Computed values

According to PBE, TaWMoAs3 in P3m1 has a density of states within about 0.2 eV of the Fermi energy of 0.537 states/eV per atom.
At the PBEsol level, Co3Ag in Pmmm (-3% biaxial strain in the (001) plane) shows a density of states within about 0.2 eV of the Fermi energy of 1.103 states/eV per atom, a mean Fermi speed of 2.600 10⁵ m/s, a degree of spin polarisation around E_F of -72.69 %, a highest spin magnetic moment among all atomic sites of 1.651 Bohr magnetons and a direction-averaged in-plane stress σ_ip (positive for tension) of -7.496 GPa.
According to PBE, cubic VN in Fm-3m has a density of states within about 0.2 eV of the Fermi energy of 0.859 states/eV per atom, a G_VRH of 158.5 GPa, a VRH Young's modulus of 407.1 GPa, an elastic stiffness c11 of 618.0 GPa, an elastic stiffness c12 of 162.3 GPa and an elastic stiffness c44 of 123.9 GPa. In the lab, it shows a shear modulus of 142 GPa (NaCl type) and a Young's modulus of 380 GPa (cubic, 298 K). In the lab, VN (Fm-3m) shows a C11 of 533 GPa (film, line-focus acoustic microscopy), a C12 of 135 GPa (film, line-focus acoustic microscopy) and a C44 of 133 GPa (film, line-focus acoustic microscopy).
According to RPBE, orthorhombic CoPtCu2 in Cmmm has a density of states within about 0.2 eV of the Fermi energy of 1.059 states/eV per atom, a mean Fermi speed of 2.821 10⁵ m/s, a degree of spin polarisation around E_F of -69.76 % and a highest spin magnetic moment among all atomic sites of 1.846 Bohr magnetons.